DFT results

HSE06@PBE gives the point defect Sn$_{\mathrm{i}}^{0}$ in SnC [P3m1, #156] (30-atom cell) a theoretical max. energy gap near E$_{F}$ of 0.677 eV and a theoretical highest occupied to lowest unoccupied eigenvalue gap of 0.677 eV. PBEsol gives Zn$_{6}$S$_{5}$Se [Cm, #8] a theoretical max. energy gap near E$_{F}$ of 1.562 eV and a theoretical highest occupied to lowest unoccupied eigenvalue gap of 1.562 eV. HSE06 gives the point defect Ba$_{\mathrm{K}}$ in RbKMg$_{2}$H$_{6}$ [P4/mmm, #123] (1 in 4) a theoretical max. energy gap near E$_{F}$ of 3.176 eV and a theoretical highest occupied to lowest unoccupied eigenvalue gap of 0.000 eV. HSE06 gives the point defect V$_{\mathrm{N}}^{0}$ (next to 6 Sc) in Sc$_{2}$InGaN$_{4}$ [R3m, #160] (32-atom cell) a theoretical max. energy gap near E$_{F}$ of 1.221 eV and a theoretical highest occupied to lowest unoccupied eigenvalue gap of 0.000 eV. HSE06 predicts that the point defect Al$_{\mathrm{B}}$ in BaBF$_{5}$ [Pmn2$_{1}$, #31] (1 in 4) has a theoretical max. energy gap near E$_{F}$ of 9.391 eV and a theoretical highest occupied to lowest unoccupied eigenvalue gap of 9.391 eV. HSE12s predicts that the point defect Ru$_{\mathrm{Fe}}$ in FeF$_{3}$ [I4$_{1}$/amd, #141] (1 in 8) (remark: doubtful) has a theoretical max. energy gap near E$_{F}$ of 3.188 eV. HSE06 predicts that the point defect Cl$_{\mathrm{Br}}^{0}$ in RbTlClBr [P4/mmm, #123] (32-atom cell) has a theoretical max. energy gap near E$_{F}$ of 3.723 eV and a theoretical highest occupied to lowest unoccupied eigenvalue gap of 3.723 eV. r²SCAN+rVV10 predicts that Zn substituting for Cd in AgCuCdSiSe4 [I-4] (1 in 4) has a theoretical max. energy gap near E$_{F}$ of 0.621 eV and a theoretical highest occupied to lowest unoccupied eigenvalue gap of 0.621 eV. DD-RSH-CAM gives Mg3Cd2Zn2O7 [Cm] a theoretical max. energy gap near E$_{F}$ of 3.758 eV and a theoretical highest occupied to lowest unoccupied eigenvalue gap of 3.758 eV. HSE12s predicts that the point defect Sb$_{\mathrm{Te}}$ in Li$_{2}$MgGeTe$_{4}$ [I-4, #82] (1 in 16) has a theoretical max. energy gap near E$_{F}$ of 1.016 eV, a theoretical highest occupied to lowest unoccupied eigenvalue gap of 1.016 eV, a net spin magnetization integrated over the cell of 1 Bohr magnetons and a largest single-site spin moment (m$_{max}$) of 0.344 Bohr magnetons. HSE06 gives InGa$_{2}$AsSb$_{2}$ [Pm, #6] a theoretical max. energy gap near E$_{F}$ of 0.224 eV and a theoretical highest occupied to lowest unoccupied eigenvalue gap of 0.224 eV. HSE06 predicts that a neutral Se vacancy (next to 1 Mn and 2 Pt) in a sheet of MnPt2Se6 (27-atom cell) has a theoretical max. energy gap near E$_{F}$ of 0.411 eV and a largest single-site spin moment (m$_{max}$) of 4.049 Bohr magnetons. HSE06 predicts that BaOsCoO$_{6}$ [P312, #149] has a theoretical max. energy gap near E$_{F}$ of 1.644 eV, a theoretical highest occupied to lowest unoccupied eigenvalue gap of 1.644 eV and a largest single-site spin moment (m$_{max}$) of 0.538 Bohr magnetons. HSE06+D3(BJ) gives the point defect P$_{\mathrm{Te}}$ in SbTeBr [C2/m, #12] (1 in 12) a theoretical max. energy gap near E$_{F}$ of 1.117 eV and a theoretical highest occupied to lowest unoccupied eigenvalue gap of 0.000 eV. HSE06 gives As substituting for S (site 4 of 4) in RbSbS2 [P-1] (1 in 16) a theoretical max. energy gap near E$_{F}$ of 1.178 eV, a theoretical highest occupied to lowest unoccupied eigenvalue gap of 1.178 eV and a net spin magnetization integrated over the cell of 1 Bohr magnetons. LDA+U gives the point defect V$_{\mathrm{Co}}^{0}$ in CoCNO$_{2}$H$_{5}$Cl$_{2}$ [C2/c, #15] (48-atom cell) (remark: doubtful) a theoretical max. energy gap near E$_{F}$ of 0.602 eV. HSE06 gives Ga substituting for Ag in AgAlO2 [Pna21] (12.5% Ga) a theoretical max. energy gap near E$_{F}$ of 1.827 eV and a theoretical highest occupied to lowest unoccupied eigenvalue gap of 1.827 eV. Experimentally, undoped AgAlO2 (orthorhombic β, Pna21) has a band gap of 2.95 eV. PBEsol gives the point defect Ga$_{\mathrm{Al}}^{0}$ (site 2 of 3) in ScGa$_{4}$Al$_{3}$N$_{8}$ [Cm, #8] (32-atom cell) a theoretical max. energy gap near E$_{F}$ of 2.581 eV and a theoretical highest occupied to lowest unoccupied eigenvalue gap of 2.581 eV. HSE12 predicts that Mg$_{2}$ZnBN$_{3}$ [P6$_{3}$/mmc, #194] has a theoretical max. energy gap near E$_{F}$ of 2.448 eV and a theoretical highest occupied to lowest unoccupied eigenvalue gap of 2.448 eV. HSE06 gives the point defect As$_{\mathrm{Te}}$ (site 2 of 3) in ordered CdSe$_{0.375}$Te$_{0.625}$ [Cm, #8] (1 in 10) a theoretical max. energy gap near E$_{F}$ of 1.145 eV and a theoretical highest occupied to lowest unoccupied eigenvalue gap of 0.000 eV. r²SCAN predicts that ZrMo$_{2}$O$_{8}$ [C2/m, #12] has a theoretical max. energy gap near E$_{F}$ of 3.317 eV and a theoretical highest occupied to lowest unoccupied eigenvalue gap of 3.317 eV. PBEsol gives the point defect P$_{\mathrm{S}}$ in CuAlSSe [Cc, #9] (1 in 10) a theoretical max. energy gap near E$_{F}$ of 1.315 eV and a theoretical highest occupied to lowest unoccupied eigenvalue gap of 0.000 eV. HSE06 predicts that the point defect P$_{\mathrm{S}}$ in MgAg$_{2}$GeS$_{4}$ [I-4, #82] (1 in 16) has a theoretical max. energy gap near E$_{F}$ of 1.117 eV, a theoretical highest occupied to lowest unoccupied eigenvalue gap of 1.027 eV, a net spin magnetization integrated over the cell of 1 Bohr magnetons and a largest single-site spin moment (m$_{max}$) of 0.336 Bohr magnetons. LDA predicts that MgCd$_{3}$Se$_{2}$Te$_{2}$ [Cmm2, #35] has a theoretical max. energy gap near E$_{F}$ of 0.632 eV and a theoretical highest occupied to lowest unoccupied eigenvalue gap of 0.632 eV. HSE06 predicts that a sheet of RuI3 (remark: doubtful) has a theoretical max. energy gap near E$_{F}$ of 1.046 eV. WC predicts that the point defect V$_{\mathrm{Mg}}^{0}$ in MgCdZnSe$_{3}$ [Cm, #8] (36-atom cell) (remark: doubtful: the moment doesn't fit the electron count, so bands are partly filled on this k-mesh) has a theoretical max. energy gap near E$_{F}$ of 1.313 eV and a theoretical highest occupied to lowest unoccupied eigenvalue gap of 0.000 eV. PBE0 gives 4H-SnS2 [P63mc] a theoretical max. energy gap near E$_{F}$ of 2.821 eV and a theoretical highest occupied to lowest unoccupied eigenvalue gap of 2.821 eV. In experiments on SnS2 (P63mc), the band gap is 2.22 eV (4-layer polytype, optical absorption). HISS gives chalcopyrite CuAlSe2 [I-42d] a theoretical max. energy gap near E$_{F}$ of 2.923 eV and a theoretical highest occupied to lowest unoccupied eigenvalue gap of 2.923 eV. When it is measured, the band gap is 2.67 eV (295 K). PBEsol predicts that the point defect V$_{\mathrm{Al}}^{0}$ (site 1 of 4) in In$_{4}$Al$_{4}$P$_{5}$Sb$_{3}$ [Pm, #6] (64-atom cell) has a theoretical max. energy gap near E$_{F}$ of 0.381 eV and a theoretical highest occupied to lowest unoccupied eigenvalue gap of 0.000 eV. HSE06 gives the point defect Sn$_{\mathrm{Cr}}$ in MnZnCr$_{4}$S$_{8}$ [I-4m2, #119] (1 in 8) (remark: doubtful: the moment doesn't fit the electron count, so bands are partly filled on this k-mesh) a theoretical max. energy gap near E$_{F}$ of 0.998 eV, a theoretical highest occupied to lowest unoccupied eigenvalue gap of 0.000 eV, a net spin magnetization integrated over the cell of 10.5 Bohr magnetons and a largest single-site spin moment (m$_{max}$) of 4.411 Bohr magnetons. r²SCAN+rVV10 gives the point defect Fe$_{\mathrm{Al}}$ in AlAs (1 in 27) a theoretical max. energy gap near E$_{F}$ of 0.709 eV and a theoretical highest occupied to lowest unoccupied eigenvalue gap of 0.709 eV. In the lab, undoped AlAs (cubic, F-43m) shows a band gap of 2.16 eV (indirect). HSE06 predicts that the point defect Cl$_{\mathrm{S}}$ in CuIn$_{3}$P$_{2}$S$_{2}$ [P-4m2, #115] (1 in 8) has a theoretical max. energy gap near E$_{F}$ of 0.999 eV and a theoretical highest occupied to lowest unoccupied eigenvalue gap of 0.000 eV.